We ran r²SCAN on Pd₅S (space group I4/m) and found that its volume is 15.7 Å3/atom.

When Ra₃Pd₂ (space group P6₃/mmc) is calculated with r²SCAN, the magnetic moment is 0.00 μB per atom.

When Cs₆Li₅AlAs₂Te₂S₂ (space group Pccm) is calculated with HSE06, the computed band gap Eg is 2.36 eV.

When ordered In₀.₅Al₀.₅N (space group Pna2₁) is calculated with a fit to the RPA's screening (on r2SCAN's bands), the inverse screening length μ is 1.36 Å⁻¹.

We ran r²SCAN on Tm3Bi13O24 (space group R3) and found that its volume is 17.1 Å3/atom.

We ran r²SCAN on TaSi₄N₇ (space group F4̄3m) and found that its volume is 11.3 Å3/atom.

When Pb₂GaNbO₆ (space group R3) is calculated with r²SCAN, the E_f is -2.05 eV atom⁻¹.

When ordered In₀.₂₅Ga₀.₇₅Te (space group P3m1) is calculated with the study of doping limits (r2SCAN+rVV10, against HSE06's band edges), the p-type doping limit relative to the valence band maximum is -0.69 eV.

We ran r2SCAN, against HSE06's band edges on the hydrogen interstitial (Hᵢ) in K₂Ba₁₀Sb(BO₃)₆I (space group I4/mcm) and found that its formation energy of H_i⁺ at the VBM relative to H₂ gas is 0.95 eV.

We ran HSE06, as a correction to r2SCAN+rVV10 on a (011̄2)-oriented NaAgSc₂O₄ surface (space group P3̄m1) (against: InP) and found that its ionisation energy calculated with HSE06 is 5.68 eV and its EA (HSE06) is 1.47 eV.

When NH4Mo6S12·3NH3 (space group P1) is calculated with r2SCAN+rVV10, the crystal density is 3.43 g/cm³, the energy above the lowest-energy combination of other phases is 6 meV per atom, the cohesive energy per atom is 4.17 eV atom⁻¹ and the total density of states (TDOS) at EF is 0.16 per eV per atom.

When a (100)-oriented ordered In₀.₇₅Al₀.₂₅P surface (space group P4̄3m) is calculated with the study of adsorption in HSE06+D4 (starting from r2SCAN's structures), the ΔE_ads of O (HSE06-D4) is 0.15 eV, the ΔE_ads of S (HSE06-D4) is 0.01 eV and the E_ads(O) − E_ads(S) (HSE06+D4) is 0.14 eV.

We ran r2SCAN+rVV10 on Ca₃GeSe₂S₂ (space group Cmc2₁) and found that its energy above the lowest-energy combination of other phases is 44 meV per atom.

We ran r²SCAN on WCoSi (space group Ama2) (remark: the magnetic order is undecided) and found that its magnetic moment is 0.05 μB per atom.

When B₂SO₆ (space group P2₁/c) is calculated with r2SCAN+rVV10, the volume is 10.8 Å3/atom.

When Li₃₁MnO₈Cl₁₆ (space group P4mm) is calculated with r²SCAN, the crystal density is 2.16 g/cm³, the energy above the lowest-energy combination of other phases is 61 meV per atom and the cohesive energy per atom is 3.66 eV atom⁻¹.

When a (101̄0)-oriented Li₂H₃IO₆ surface (space group P6₃) is calculated with r2SCAN+rVV10, the valence band maximum below the vacuum level is 7.35 eV.

We ran r²SCAN on Sm3Ru2Ge4 (space group C2/m) and found that its volume is 20.6 Å3/atom. Measurements on it find a volume of 20.09 Å³/atom (diffraction).

We ran r²SCAN on a (21̄1̄1)-oriented Ba₁₃Au₁₄Bi₁₄ surface (space group P3̄) and found that its surface energy per unit area is 0.54 J/m².

When ZnMoN2 (space group P63/mmc) is calculated with r²SCAN, the crystal density is 7.95 g/cm³, the energy above the lowest-energy combination of other phases is 29 meV per atom and the cohesive energy per atom is 4.57 eV atom⁻¹.

We ran r²SCAN on Li₂Si₄O₉ (space group Ccc2) and found that its bulk modulus is 64 GPa.

We ran r²SCAN on a (113̄)-oriented YbTi₈O₆ surface (space group P2/m) and found that its work function is 3.23 eV.

We ran r²SCAN on KNbS2 (space group P63/mmc) and found that its volume is 20.1 Å3/atom. When it is measured, the volume is 19.65 Å³/atom (diffraction).

We ran r2SCAN+rVV10 on HfSnS3 (space group Pnma) and found that its magnetic moment is 0.00 μB per atom.

We ran r²SCAN on CaBiZnVO₆ (space group P2₁/m) and found that its bulk modulus is 81 GPa.

We ran r²SCAN on the (110) surface of Sr24MnNbW6N32 (space group Cm) (no spin) (remark: may be polar) and found that its surface energy per unit area is 1.03 J/m².

When Ba₃PtV₄(PO₄)₈ (space group P1) is calculated with r2SCAN+U (remark: the magnetic order is undecided), the magnetic moment is 0.08 μB per atom.

When Hf4Si5Se (space group Cmcm) is calculated with r²SCAN, the mean surface energy of the equilibrium morphology is 0.61 J/m², the largest {hkl} Wulff area fraction is 73 %, the particle flatness (Wulff model) is 5.37, the crystal elongation from the Wulff construction is 1.16, the sphericity Ψ of the equilibrium particle shape is 0.58 and the formation energy of a 5 nm nanoparticle is -0.704 eV atom⁻¹.

When PmScO3 (space group Pnma) is calculated with HSE06 (remark: 4f levels left out), the computed minimum direct band gap is 6.20 eV.

When TiTa₅Re₁₀N₂₄ (space group C2) is calculated with r²SCAN, the E_f is -0.54 eV atom⁻¹.

We ran HSE06 on AgAlGe₂S₄ (space group P2₁/c) and found that its computed minimum direct band gap is 2.78 eV and its computed E_gap with SO coupling is 2.56 eV.

When Ir₄Be₃Zn₂ (space group I4/mmm) is calculated with r²SCAN, the E_f is -0.43 eV atom⁻¹.